Within r²SCAN, Pb2HgO2I2 in C2/m is found to have an electronic contribution to the dielectric constant from r2SCAN of 6.45.
Sr3Ca4PbCo4P8O32 in P1 was studied in r2SCAN+U, where its bulk elastic modulus equals 82 GPa.
Within r²SCAN, MgSi24O48 in P1 (no spin) is found to have a crystal density of 2.52 g/cc and a cohesive energy of 6.37 eV per atom.
Mg on Al's site in InAlP2 in P-4m2 was studied in the study of a defect (r2SCAN, against HSE06's band edges), where its ΔHf of the defect at EF = E_VBM + Eg/2 in its most favorable growth limit equals 0.24 eV.
Within HSE, BeAg2SiO4 in Pca21 is found to have a calculated electronic band gap of 2.32 eV.
HoCs2F5 in Pnma was studied in G0W0 from r2SCAN (remark: 4f levels left out), where its quasi-particle gap from single-shot GW equals 10.64 eV.
Within r²SCAN, Cs2SiB4O9 in C2 is found to have a bulk elastic modulus of 41 GPa.
An interstitial helium atom in Hf3C2N in P-3m1 was studied in r²SCAN, where its binding energy of a single interstitial He atom equals -3.98 eV, its relaxation volume Ω_rel of an interstitial helium atom equals 5.6 Å^3 and its change in total magnetization of the cell upon insertion of one He atom equals 0.00 μB.
A (101)-oriented surface of perovskite calcium zirconium sulfide was studied in r²SCAN, where its surface formation energy equals 0.67 J m-2.
Within r2SCAN+rVV10, Ag2SrSe2 in P-3m1 is found to have a net magnetization of 0.00 μB/atom.
Within GGA-PBEsol, a (111)-oriented surface of CuHf2Si4 in Cmcm is found to have a surface formation energy of 2.04 J m-2.
The (121) surface of CuInSnS4 in Imma was studied in r2SCAN+rVV10, where its surface formation energy equals 0.63 J m-2.
Within r²SCAN, a (10-12)-oriented surface of MgSb4Te7 in P-3m1 is found to have a surface formation energy of 0.31 J m-2.
HfY4N5 in R-3m was studied in r²SCAN, where its net magnetization equals 0.00 μB/atom.
CaKP3O9 in P-6c2 was studied in r²SCAN, where its atomic volume equals 15.0 Å^3/atom. When CaKP3O9 (P-6c2) is measured, the volume is 14.88 Å³/atom (293 K, diffraction).
Within r²SCAN, InGaAl2O6 in Pna21 is found to have an E_form of -2.60 eV per atom.